Simulation summary

Compound & Space group & System & measured & Method & Remark & Result \\
\hline
YSc$_2$In$_2$N$_5$ & Cm & neutral missing N atom (v$_{N}$) (next to 1 In, 3 Sc and 2 Y), 30-atom supercell, referenced to the pure elements & - & MACE-MPA-0 (machine-learned potential) & - & E$_f$ 2.85 eV \\
In$_2$PSb & R3m & - & - & DFT-PBE & doubtful: it includes the strain energy of another functional's geometry & ΔH$_f$ -0.11 eV per atom \\
W$_2$MoTe$_3$SSe$_2$ & - & sheet & - & PET-MAD-S 1.6+D3(BJ) (machine-learned potential) & - & mixing energy relative to isostructural W$_2$MoS$_4$Se$_2$ and W$_2$MoTe$_4$Se$_2$ sheets 22.18 meV/atom \\
In₄TeSeS₂ & #8 & nanosheet, 1 monolayer & - & r²SCAN+D4 & doubtful & E$_{vac}$ − E$_{CBM}$ 4.04 eV \\
GeSe$_2$ & Fdd2 & (010) face, 22.1 Å thick film & - & PW91 & - & E$_{vac}$ − E$_{CBM}$ 4.73 eV \\
Al$_2$CS & R3m & neutral O interstitial defect (O$_{i}$), 28-atom supercell, referenced to the pure elements & - & SCAN & doubtful: it includes the strain energy of another functional's geometry & E$_f$ -1.66 eV \\
Ge3SiO8 & P2 & neutral O vacancy (site 2 of 4), 24-atom cell, from the pure elements & - & DFT-PBE & - & E$_f$ 3.99 eV \\
trigonal BaSi2 & P-3m1 & (11-20) surface, 6.1 Å film & - & RPBE & doubtful: it includes the strain energy of another functional's geometry & surface energy 0.40 J/m^2 \\
HfTi$_3$N$_4$ & C2/m & (010) face, 7.6 Å thick film & - & DFT-PBE & - & E$_{vac}$ − E$_F$ 3.05 eV \\
Li$_2$CuW$_2$O$_8$ & P$\bar{1}$ & - & volume = 10.64 Å³/atom (diffraction) & DFT (r2SCAN) & - & mean atomic volume 10.7 Å3/atom \\
HfZrGe2O8 & I-4m2 & - & - & SCAN & - & mean atomic volume 11.7 Å3/atom \\
MgSn$_5$O$_6$ & Pmm2 & sheet, 1L & - & HSE06@PBE & - & calculated E$_{gap}$ 3.55 eV \\
cubic InP & F$\bar{4}$3m & (110) face, 12.6 Å thick film & electron affinity = 4.4 eV ((110) face, derived from the photoelectric threshold) & PBE+D3(BJ) & - & E$_{vac}$ − E$_{CBM}$ 4.23 eV \\
Cd$_6$Te$_5$Se & P31m & (10$\bar{1}$0) face, 13.9 Å thick film & - & DFT-PBEsol & - & E$_{vac}$ − E$_{VBM}$ 5.37 eV \\
Ca$_2$Cu$_6$P$_5$ & Fmmm & Cd atom occupying a Ca lattice site (Cd$_{Ca}$), substitution level 1/4 & - & rev-vdW-DF2 & - & density of states N(E) averaged over approximately E$_F$ ± 0.4 eV 0.250 states/eV per atom \\
CsCl-type ScCd & - & (110) face, 7.4 Å thick film & - & DFT-PBE & - & density of states N(E) averaged over approximately E$_F$ ± 0.2 eV 1.270 states/eV per atom \\